Simulation summary

With SevenNet-0 (machine-learned potential), we obtain for trigonal KLiSO in P3m1 (remark: without LO-TO splitting) a highest phonon wavenumber at q = 0 (without LO–TO splitting) of 814 cm⁻¹. With PBE, we obtain for a two-dimensional structure of NbSe<sub>2</sub> (+1.5% in-plane uniaxial strain perpendicular to the shortest lattice vector, other dimensions fixed) (remark: without LO-TO splitting) a highest phonon wavenumber at q = 0 (without LO–TO splitting) of 280 cm⁻¹. Calculations on trigonal In<sub>3</sub>AlSbAs<sub>3</sub> in P3m1 with r2SCAN (remark: without LO-TO splitting) yield a highest phonon wavenumber at q = 0 (without LO–TO splitting) of 314 cm⁻¹. With PBE, we obtain for hexagonal close-packed Re (biaxially strained by +3% in the (11-20) plane) (remark: without LO-TO splitting) a highest phonon wavenumber at q = 0 (without LO–TO splitting) of 108 cm⁻¹. Calculations on L12 NiPt3 in Pm-3m with r2SCAN (remark: not the ground state; without LO-TO splitting) yield a highest phonon wavenumber at q = 0 (without LO–TO splitting) of 204 cm⁻¹. With PBEsol, we obtain for rock-salt ScN in Fm-3m (remark: without LO-TO splitting) a highest phonon wavenumber at q = 0 (without LO–TO splitting) of 306 cm⁻¹. Measurements on ScN (Fm-3m) find a highest zone-centre phonon of 340.7 cm⁻¹ (film, spectroscopic ellipsometry). With PBEsol, we obtain for tetrataenite (NiFe) (remark: without LO-TO splitting) a highest phonon wavenumber at q = 0 (without LO–TO splitting) of 302 cm⁻¹. With PET-OMAD-S (machine-learned potential), we obtain for delafossite CuInO<sub>2</sub> (biaxially strained by +2.25% in the (11-20) plane) (remark: without LO-TO splitting) a highest phonon wavenumber at q = 0 (without LO–TO splitting) of 611 cm⁻¹. When unstrained CuInO2 (3-layer polytype, R-3m) is measured, the highest zone-centre phonon is 678 cm⁻¹ (powder, Raman).